We ran revPBE on hcp Ag and found that its electronic DOS in a window of about ±0.2 eV centered on the Fermi energy is 0.291 states/eV per atom and its average electron speed at the Fermi level is 13.23 10⁵ m/s.

We ran PET-OMat-S (machine-learned potential) on Al<sub>4</sub>Cu<sub>4</sub>PdSn in Cm (under biaxial strain of +1.5% in the (001) plane) and found that its volume per atom is 15.5 Å3/atom.

We ran HSE06@PBE on wurtzite GaN and found that its calculated energy gap is 2.94 eV. Measurements on it find a band gap of 3.39 eV (2H, direct).

We ran DFT-PBE on 2H-CuInO2 in P63/mmc and found that its volume per atom is 14.2 Å3/atom. Experimentally, CuInO2 (R-3m) has a volume of 13.60 Å³/atom (diffraction).

When Mn<sub>3</sub>Pt in Pm-3m is calculated with DFT-PBE (remark: not the ground state), the total magnetic moment per atom is 0.45 μ_B/atom.

When In3P2As in P3m1 (P3m1 order with 33% unlike pairs) is calculated with MACE-MPA-0+D3(BJ) (machine-learned potential), the ΔE<sub>f</sub> is -0.18 eV/atom.

We ran HSE06@PBE on TlSe-type InKS<sub>2</sub> in I4/mcm (with the lattice vectors of TlInS<sub>2</sub>) and found that its calculated direct gap E<sub>g</sub>,dir is 3.208 eV.

When O<sub>4</sub>SiSn in I-4 is calculated with DFT-PBEsol, the CBM effective mass is 0.63 m_0.